First-principles data

With optB86b-vdW, we obtain for SnGeF4 in P2/c a cell volume per atom of 17 Å³/atom.
Calculations on Cl₂Ge₃La₃ in C2/m with r2SCAN+rVV10, from the Fermi surface yield a direction-averaged plasma frequency of 1.86 eV.
With PBE0, we obtain for Cs₂F₅Lu in Amm2 a theoretical electronic band gap of 8.9 eV.
With DFT (r2SCAN), we obtain for ThSeS in Pnma a ΔH_f of -2.2 eV atom⁻¹.
Calculations on Ga₂La in P6/mmm with DFT (r2SCAN) yield a ΔH_f of -0.8 eV atom⁻¹. When Ga2La (P6/mmm) is measured, the formation enthalpy is -207 kJ/mol (298.15 K, liquid gallium solution calorimetry).
With r2SCAN, from the optical spectrum, we obtain for AlBMo MAB phase a plasma frequency of the Drude term of 3.13 eV.
With hybrid DFT (HSE06), we obtain for BrITl₂ in Pmma a theoretical smallest valence-to-conduction band separation at the same k-point of 2.45 eV.
Calculations on C₂CoYb in Amm2 with DFT (r2SCAN) yield an elastic shear modulus of 96.8 GPa and an E of 240 GPa.
Calculations on HLi₂O₄P in Pmn2₁ with DFT (r2SCAN) yield a static relative permittivity of 5.
With DFT (r2SCAN), we obtain for Na₂Pb₂SrTe₄ in R3̄m a magnetic moment of 0.0 μB/atom.
Calculations on Ni₄SiSr in P6̄m2 with DFT (r2SCAN) yield a ρ_calc of 6.76 g/cm3, a crystal binding energy relative to isolated atoms of 4.43 eV atom⁻¹ and an electronic DOS g(E_F) of 0.587 per eV per atom.
With hybrid DFT (HSE06), we obtain for CsF₂H in Pmn2₁ a theoretical smallest valence-to-conduction band separation at the same k-point of 8.50 eV.
With DFT (r2SCAN), we obtain for CsO₆TaTe in P312 a ρ_calc of 5.41 g/cm3, an energy above the convex hull of competing phases of 106 meV per atom and a crystal binding energy relative to isolated atoms of 5.17 eV atom⁻¹.
With DFT (r2SCAN), we obtain for AcGaO₃ in Pm3̄m a cell volume per atom of 12 Å³/atom.
With DFT (r2SCAN), we obtain for tetragonal AgCl₂Cs a DOS effective mass of electrons m_de of 0.38 m_0, an electron effective mass in the lightest direction of 0.36 m_0, a heaviest principal electron mass of 0.44 m_0, a vertical energy gap from the conduction band edge to the next band up of 0.90 eV, a valence-band DOS effective mass of 5.85 m_0 and a smallest principal effective mass of holes of 1.11 m_0.
With DFT (r2SCAN), we obtain for BaH₆Pt in R3̄m a dS/dΩ of the strongest Raman line within 1800–2800 cm⁻¹ of 1795.0 10⁻⁹ per cm and steradian.
With r2SCAN, averaged at 300 K, we obtain for STe in P3₂21 an average effective mass of holes of 0.73 m_0.
Calculations on CaCl₂ in Pa3̄ with DFT (r2SCAN) yield a magnetic moment of 0.0 μB/atom.
With the Wannier-Mott model (on r2SCAN's masses and permittivity), we obtain for InGaS2 in P21/m a Wannier-Mott exciton binding energy of 0.050 eV and a Wannier-Mott exciton radius of 24.1 Å.
With DFT (r2SCAN), we obtain for half-Heusler HfPtSn an electronic dielectric constant of 14.74, a min ω_opt(Γ) of 153 cm^-1 and a maximum phonon frequency ω_max of 187 cm^-1.
Calculations on FeKSe₂ in I4̄m2 with DFT (r2SCAN) yield a magnetic moment of 0.0 μB/atom.
Calculations on Br₆InKZr in R3 with r2SCAN+rVV10 with independent particles and HSE06's gap, where absorption reaches 1 per μm (remark: by direct transitions alone, 0.18 eV above the indirect gap) yield a photon energy at α = 1 × 10⁴ cm⁻¹ of 3.27 eV.
With PBEsol with the coupling to phonons, we obtain for SrGa4 in I4/mmm a linear specific heat coefficient of 3.00 mJ/(mol K²).
With the Bethe-Salpeter equation (on r2SCAN's bands), we obtain for ORb₆Se₂ in Fm3̄m an E_b^BSE (lowest singlet exciton) of 0.299 eV, an energy of the first bright exciton relative to the lowest singlet exciton of 0.000 meV, a total oscillator strength of the lowest bright exciton of 0.50 per nm³ and a first bright exciton's oscillator strength in its most strongly absorbed polarisation of 0.5 per nm³.